{"formula": "tetragonal AlCu", "sg": "P4/mmm, no. 123", "case": "-1.5% uniaxial strain along [110]", "xc": "PET-OMat-S (machine-learned potential)", "lowest zone-center optical phonon frequency (negative if imaginary) [cm^-1]": 204.9}
{"formula": "trigonal ordered ZnS0.5Se0.5", "sg": "P3m1, no. 156", "case": "+1% biaxial strain in the (0001) plane", "xc": "AM05", "average electron effective mass [m_e]": 0.14}
{"formula": "tetragonal Sr2TiCoO6", "sg": "P4/mmm, no. 123", "case": "+4.5% uniaxial strain along [001]", "xc": "GGA-PBEsol", "average lateral strain [%]": -1.087}
{"formula": "hexagonal MnFe3", "sg": "P-6m2, no. 187", "xc": "GGA-PBE", "remark": "doubtful", "structural energy difference relative to the Cmmm form [meV/atom]": -76.11}
{"formula": "BaSrMn2O6", "sg": "P-6m2", "case": "-2.4% uniaxial strain along [1-100]", "xc": "GGA-PBE", "remark": "not the ground state; doubtful: the gap is so narrow that the bands may be inverted", "average electron effective mass [m_e]": 0.83}
{"formula": "Ta2NbPO10", "sg": "Pm", "xc": "GGA-PBE", "computed min. direct gap [eV]": 1.988}
{"formula": "monoclinic HfWTi2Si4", "sg": "Pm, no. 6", "xc": "GGA-PBEsol", "volume per atom [Å^3/atom]": 15}
{"formula": "cubic ZrO2", "sg": "Fm-3m", "experimental value": "ZrO2 (monoclinic, P21/c): highest zone-centre phonon 753 cm⁻¹ (powder, Raman spectroscopy)", "xc": "vdW-DF-cx", "remark": "without LO-TO splitting", "maximum zone-center phonon frequency (no LO-TO splitting) [cm^-1]": 570}
{"formula": "monoclinic KLiMn3Se6", "sg": "C2, no. 5", "case": "at 12 GPa", "xc": "AM05", "near-Fermi-level density of states (DOS, window half-width ≈ 0.4 eV) [states/eV per atom]": 0.560, "electron spin polarization in an energy window around E_F [%]": -23.56, "maximum site-projected spin moment [μ_B]": 2.027}
{"formula": "MgZn7O8", "sg": "P3m1", "case": "-3% biaxial strain in the (0001) plane", "xc": "GGA-PBEsol", "hole effective mass m_h* harmonically averaged over directions [m_e]": 0.576, "mean in-plane stress (negative in compression) [GPa]": -6.761}
{"formula": "trigonal Cu2AsBr", "sg": "P3m1, no. 156", "xc": "GGA-PBE", "volume per atom [Å^3/atom]": 21}
{"formula": "rhombohedral CdB2HfO6", "sg": "R-3, no. 148", "case": "+2.4% biaxial strain in the (0001) plane", "xc": "GGA-PBEsol", "E(ε) − E(0) [meV/atom]": 10.54, "mean in-plane stress (negative in compression) [GPa]": 6.711}
{"formula": "Zr2InC MAX phase", "sg": "P63/mmc, no. 194", "case": "+1.5% biaxial strain in the (0001) plane", "xc": "GGA-PBEsol", "volume per atom [Å^3/atom]": 18}
{"formula": "cubic Li2MgPb", "sg": "Fm-3m, no. 225", "experimental value": "volume 19.49 Å³/atom (diffraction)", "xc": "GGA-PBEsol", "volume per atom [Å^3/atom]": 19}
{"formula": "ZnO", "experimental value": "volume 11.80 Å³/atom (diffraction)", "xc": "GGA-PBE", "volume per atom [Å^3/atom]": 12}
{"formula": "ZrSiGe2", "sg": "P3m1", "xc": "GGA-PBE", "near-Fermi-level density of states (DOS, window half-width ≈ 0.2 eV) [states/eV per atom]": 0.665}
{"formula": "hexagonal GdNi4B", "sg": "P6/mmm, no. 191", "xc": "PBE+U", "volume per atom [Å^3/atom]": 13}
{"formula": "monoclinic LiCo2F7", "sg": "C2/c, no. 15", "xc": "r²SCAN", "computed band gap on the k-point mesh, which may exceed the true gap (0 if below 0.1 eV) [eV]": 1.05}
{"formula": "triclinic YLaSiGeO7", "sg": "P1, no. 1", "case": "+2.4% biaxial strain in the (010) plane", "xc": "GGA-PBE", "hole effective mass m_h* harmonically averaged over directions [m_e]": 2.608}
{"formula": "Cs2TlMnCl6", "sg": "Fm-3m", "xc": "GGA-PBEsol", "volumetric mass density [g/cm³]": 4.162, "average nearest-neighbor distance ⟨d_NN⟩ [Å]": 2.704, "unit-cell parameter a [Å]": 10.56, "average Cl-site bond length (first coordination sphere) [Å]": 2.380}
{"formula": "monoclinic InGa2AlP4", "sg": "Cm, no. 8", "case": "-1% biaxial strain in the (010) plane", "xc": "HSE06@PBE", "computed min. direct gap [eV]": 2.302}
{"formula": "hexagonal LaAuGe", "sg": "P63mc, no. 186", "experimental value": "volume 23.45 Å³/atom (diffraction)", "xc": "r²SCAN", "volume per atom [Å^3/atom]": 24}
{"formula": "tetragonal Ti2Rh3Co3", "sg": "P-4m2, no. 115", "case": "+1.5% biaxial strain in the (001) plane", "xc": "GGA-PBE", "remark": "doubtful", "magnetic moment [μ_B/atom]": 0.2}
{"formula": "trigonal Mo3NbS5Se3", "sg": "P3m1, no. 156", "xc": "GFN1-xTB (tight binding)", "remark": "doubtful: it relaxed to a cell whose proportions differ from the given one's by over 8%", "lowest zone-center optical phonon frequency (negative if imaginary) [cm^-1]": 10.76}
{"formula": "YAl3Ga2N6", "sg": "P3m1", "case": "-1.2% biaxial strain in the (0001) plane", "xc": "PET-OMat-S (machine-learned potential)", "remark": "without LO-TO splitting", "maximum zone-center phonon frequency (no LO-TO splitting) [cm^-1]": 733}
{"formula": "YGaAl2N4", "sg": "C2/m", "case": "-1% uniaxial strain along [100]", "xc": "PET-MAD-S 1.6 (machine-learned potential)", "E(ε) − E(0) [meV/atom]": 1.281, "applied uniaxial stress (σ > 0 for tension) [GPa]": -4.024}
{"formula": "Si3CGe2", "sg": "P3m1", "xc": "vdW-DF", "near-Fermi-level density of states (DOS, window half-width ≈ 0.2 eV) [states/eV per atom]": 0.098}
{"formula": "PtNi3Ge4", "sg": "Pmc21", "case": "+4.5% uniaxial strain along [100]", "xc": "WC", "volume per atom [Å^3/atom]": 14}
{"formula": "monoclinic MgCd3ZnTe5", "sg": "Cm, no. 8", "xc": "GGA-PBEsol", "E_f [eV/atom]": -0.5}
{"formula": "trigonal In3Al3PSb5", "sg": "P3m1, no. 156", "xc": "LDA", "unit-cell parameter a [Å]": 4.369, "c-axis lattice parameter [Å]": 21.50, "volumetric mass density [g/cm³]": 4.974, "average nearest-neighbor distance ⟨d_NN⟩ [Å]": 2.648}
{"formula": "rhombohedral ordered CoGe0.25Si0.75", "sg": "R3, no. 146", "case": "-1% uniaxial strain along [11-20]", "xc": "GFN1-xTB (tight binding)", "volume per atom [Å^3/atom]": 12}
{"formula": "orthorhombic MgGeN2", "sg": "Pna21", "case": "+1.5% biaxial strain in the (001) plane", "xc": "GGA-PBEsol", "remark": "doubtful", "E(ε) − E(0) [meV/atom]": 5.156}